Within Tersoff (force field), zinc-blende SiGe ((110) in-plane biaxial strain of +1.2%) is found to have a ΔE vs. the undeformed cell of 3.562 meV/atom and an average in-plane stress (tensile positive) of 2.193 GPa.
CrAu4 (space group I4/m) (in the unit cell of TiAu4) was studied in PBEsol, where its electronic DOS in a window of about ±0.2 eV centered on the Fermi energy equals 0.510 states/eV per atom, its spin polarisation near the Fermi level equals 29.77 % and its maximum spin magnetic moment on a single atom equals 3.513 Bohr magnetons. In experiments on unstrained CrAu4 (Au4X structure, I4/m), the ordered moment is 3.2 μB (for Cr, literature magnetic measurement).
CuAu-I-type MnPt ((001) in-plane biaxial strain of +3%) was studied in PBEsol (remark: doubtful: the run may have ended in a false, metastable or unconverged electronic or spin state), where its strain perpendicular to the (001) plane equals -3.285 %.
Zr3GeO8 (space group I-42m) (uniaxially strained by +2% along [110]) was studied in PBE, where its ΔE vs. the undeformed cell equals 3.277 meV/atom and its longitudinal stress in uniaxial tension (+) or compression (−) equals 4.833 GPa.
Sc3CoBC3 (space group Cm) (+1.5% uniaxial strain along [100]) was studied in PBE, where its mean atomic volume equals 11.7 A^3/atom.
Within PBEsol, Rb3Ge3Br2ClI6 (space group Cm) is found to have an electron effective mass of 0.11 m_e.
La2InAl2Sb (space group Imm2) ((001) in-plane biaxial strain of -2%) was studied in PET-OMat-S (machine-learned potential), where its ΔE vs. the undeformed cell equals 5.623 meV/atom and its average in-plane stress (tensile positive) equals -1.750 GPa.
Within LDA, BiSb3Te6 (space group Cm) ((100) in-plane biaxial strain of +3%) (remark: doubtful) is found to have an electronic DOS in a window of about ±0.2 eV centered on the Fermi energy of 0.062 states/eV per atom.
Within PBEsol, Co6ZrSiGe5 (space group P-6m2) (+1.5% axial strain along [1-100] at fixed cross-section) is found to have an electronic DOS in a window of about ±0.4 eV centered on the Fermi energy of 0.730 states/eV per atom, a ΔE vs. the undeformed cell of 2.701 meV/atom and a longitudinal stress in uniaxial tension (+) or compression (−) of 4.745 GPa.
Within PBEsol, CoCu (space group P-6m2) is found to have a mean atomic volume of 10.9 A^3/atom.
Within rVV10, CuZnO2 (space group P4mm) is found to have a mass density of 5.360 g/cm^3, a nearest-neighbor distance averaged over all atoms of 1.985 angstrom, a unit-cell edge length a of 3.900 angstrom, a c-axis lattice parameter of 3.277 angstrom and an average nearest-neighbor distance at the 4-coordinate Cu site of 1.970 angstrom.
A sheet of ScGeBiTe4 was studied in HSE06, where its computed minimum direct band gap equals 1.280 eV.
Ga2AlNBi2 (space group I-4m2) was studied in PBE, where its mass density equals 6.733 g/cm^3, its nearest-neighbor distance averaged over all atoms equals 2.433 angstrom, its unit-cell edge length a equals 3.936 angstrom, its c-axis lattice parameter equals 19.05 angstrom and its average nearest-neighbor distance at the 4-coordinate Bi site equals 2.770 angstrom.
Within PET-OMat-S (machine-learned potential), Zr2FeAu3 (space group R-3m) is found to have a lowest zone-center optical phonon frequency (negative if imaginary) of -51.05 cm⁻¹.
Within LDA, ScSbTe3 (space group C2) (remark: doubtful: the gap is so narrow that the bands may be inverted) is found to have an electron effective mass of 0.21 m_e.
Within PBEsol, BiInAsSb (space group R3m) (in the unit cell of BiAlAsSb) is found to have an electronic DOS in a window of about ±0.2 eV centered on the Fermi energy of 0.543 states/eV per atom.
SiGe5 (space group I-4m2) (at 4.5 GPa) was studied in r²SCAN (remark: without LO-TO splitting), where its highest phonon wavenumber at q = 0 (without LO–TO splitting) equals 424 cm⁻¹.
Within PET-MAD-S 1.6 (machine-learned potential), WMoO6 (space group P4mm) (-0.75% biaxial strain in the (001) plane) (remark: without LO-TO splitting) is found to have a highest phonon wavenumber at q = 0 (without LO–TO splitting) of 1015 cm⁻¹.
Li2MnO2F (space group Cc) ((001) in-plane biaxial strain of -2%) was studied in PBEsol, where its computed bandgap equals 0.28 eV.
CuIn4AuSn4 (space group C2) was studied in LAK (remark: doubtful: it includes the strain energy of another functional's geometry), where its heat of formation equals 0.12 eV/atom.
Within PBEsol, MgBiVO5 (space group P2_1/c) ((001) in-plane biaxial strain of +1.6%) (remark: doubtful) is found to have an electron effective mass of 2.87 m_e.
TiSi2O6 (space group C222) (-2.4% biaxial strain in the (100) plane) was studied in LDA, where its mean atomic volume equals 15.1 A^3/atom.
Within PBEsol, B2 ScAl is found to have a K0 of 81 GPa.
Within EAM (force field), CoFe (space group Amm2) is found to have a mean atomic volume of 11.4 A^3/atom. As measured, CoFe (Pm-3m) has a volume of 11.66 Å³/atom (diffraction).
Within PET-MAD-S 1.6+D3(BJ) (machine-learned potential), Ga5Al2P2As5 (space group R3m) is found to have a heat of formation of -0.51 eV/atom.
ZrWS4 (space group P-6m2) was studied in LDA, where its heat of formation equals -1.17 eV/atom.
Within PET-OMAD-S (machine-learned potential), Nb3CN (space group R3m) (remark: without LO-TO splitting) is found to have a highest phonon wavenumber at q = 0 (without LO–TO splitting) of 622 cm⁻¹.
Within LDA, PdNiGe2 (space group P4mm) is found to have a N(EF) of 0.290 states/eV per atom and a ⟨vF⟩ of 6.512 10⁵ m/s.
Within PBE+U, Ag4OS (space group P-43m) is found to have an electron effective mass of 0.37 m_e.
Hf2S3Se (space group P3m1) was studied in PBE+D3(BJ), where its mean atomic volume equals 22.0 A^3/atom.
La2NiZnSb4 (space group P-4m2) (-1.6% biaxial strain in the (110) plane) was studied in PBE, where its mean atomic volume equals 25.2 A^3/atom.
GaAlSb2 (space group R3m) was studied in PET-OMat-S (machine-learned potential), where its mean atomic volume equals 30.1 A^3/atom.